compound & symmetry & case & functional & remark & result & expt. \\
\hline
NaAuO2 & Cmcm & +3% uniaxial strain along [010] & PBEsol & - & energy relative to the unstrained cell 3.873 meV/atom; uniaxial stress, positive in tension 2.902 GPa & - \\
Ag-Cu-Co-Sn compound AgCu₄CoSn₂ & Pmm2 & biaxial ε∥ = +2%, (010) plane & optPBE-vdW & - & volume 15.7 Å³/atom & - \\
As₂Te₃ & R3̄c & - & MACE-MPA-0 (machine-learned potential) & - & energy of formation 0.07 eV/atom & As2Te3 (C2/m): formation enthalpy -37.656 kJ/mol (298.15 K) \\
tungsten selenide (WSe₂) & P6̄m2 & at 1.5 GPa & r2SCAN+rVV10 & - & volume 20.7 Å³/atom & WSe2 (P63/mmc) at ambient pressure: volume 20.15 Å³/atom (diffraction) \\
Pt-Pd compound Pt₇Pd & Fm3̄m & biaxial ε∥ = +2.25%, (001) plane & r2SCAN & - & density 19.80 g/cm³; mean distance to the nearest neighbour 2.771 Å; shortest distance from Pt to its first shell of neighbours 2.771 Å; longest distance from Pt to its first shell of neighbours 2.847 Å; strain normal to the (001) plane -3.298 % & - \\
Mn₂Co₄GeSb & P4/mmm & - & PBEsol & - & density 9.215 g/cm³; mean distance to the nearest neighbour 2.490 Å; lattice constant a 4.088 Å; lattice constant c 5.823 Å; mean distance from the Sb site to its 8 nearest neighbours 2.550 Å & - \\
Ca2RhAlO6 & C2/m & - & r2SCAN & - & density 4.740 g/cm³; mean distance to the nearest neighbour 1.978 Å; lattice constant a 9.220 Å; lattice constant b 5.320 Å; lattice constant c 5.384 Å; β of the conventional cell 125.7 ° & - \\
nickel platinum silicide (Ni₅PtSi₃) & Amm2 & - & OFR2 & - & density of states within about 0.2 eV of the Fermi level 0.253 states/eV per atom & - \\
Pb6Cd2TeSSe6 & I4mm & - & PBEsol & - & density of states within about 0.4 eV of the Fermi level 0.096 states/eV per atom & - \\
sodium aluminum sulfide (NaAlS₂) & R3̄m & - & RPA@r2SCAN & - & energy of formation -1.27 eV/atom & - \\
VNi5 & Cmmm & - & SevenNet-0 (machine-learned potential) & - & energy of formation -0.18 eV/atom & - \\
vanadium tantalum manganese germanide (VTaMnGe) & F4̄3m & same cell size and shape as VCrMnGe & r2SCAN & doubtful: the cells may be in different spin or electronic states, so their differences needn't come from the stated change & density of states within about 0.2 eV of the Fermi level 0.521 states/eV per atom; mean Fermi velocity 2.325 10⁵ m/s & - \\
Pt₈SeS₇ & P1 & under uniaxial strain of +1.6% in the [010] direction & HSE06 & - & theoretical band gap 1.17 eV & - \\
Ag-Cu compound AgCu₆ & R3̄m & - & r2SCAN & - & density 9.366 g/cm³; mean distance to the nearest neighbour 2.452 Å; lattice constant a 4.111 Å; lattice constant c 17.78 Å; mean distance from the Ag site to its 8 nearest neighbours 2.559 Å & - \\
W-Co-Al compound W₂CoAl₃ & R3̄m & biaxial ε∥ = +1.5%, (0001) plane & EAM (force field) & doubtful: it relaxed to a cell whose proportions differ from the given one's by over 8% & volume 15.5 Å³/atom & - \\
hafnium niobium phosphide (HfNb₂P) & Cmcm & - & LAK & - & density of states within about 0.2 eV of the Fermi level 0.380 states/eV per atom & - \\
AgZn₂GaS₂Se₂ & Cm & - & r2SCAN & - & mean electron mass 0.18 m_e & - \\
yttrium cobalt germanide (YCoGe) & P6₃/mmc & - & PBEsol & without LO-TO splitting & top optical phonon 251 cm-1 & - \\
Cs2NaLi2Br5 & P1 & +1.5% uniaxial strain along [100] & PBEsol & doubtful: the cell's symmetry or starting geometry may have kept it from a lower structure & lattice constant b 8.052 Å; lattice constant c 10.03 Å; density 3.566 g/cm³; mean distance to the nearest neighbour 2.822 Å; shortest distance from Cs to its first shell of neighbours 3.488 Å; longest distance from Cs to its first shell of neighbours 3.730 Å & - \\
Mg2HgC3N6 & C2/m & - & PBEsol & - & volume 11.8 Å³/atom & - \\
gold zinc arsenide (AuZnAs) & P4/nmm & - & HSE06 & - & theoretical band gap 0.00 eV & - \\
tin zinc selenide (Sn₃ZnSe₄) & R3̄m & - & PBEsol & - & volume 24.2 Å³/atom & - \\
rubidium cadmium arsenide (Rb₄CdAs₂) & R3̄m & - & HSE06 & - & mean electron mass 0.25 m_e & - \\
silver gold oxide (Ag₃Au₃O₄) & R3̄m & - & MACE-MPA-0 (machine-learned potential) & - & volume 17.5 Å³/atom & - \\